Calculated properties

compound; symmetry; case; theory; result; measured
beta-gallium selenide; -; -0.75% equibiaxial strain in (0001); PET-MAD-S 1.6+D3(BJ) (machine-learned potential); atomic volume 24.1 Å³/atom; unstrained GaSe (P63/mmc): volume 24.13 Å³/atom (diffraction)
InBNP; #156; -; PET-MAD-S 1.6+D3(BJ) (machine-learned potential); bulk modulus B 139 GPa; -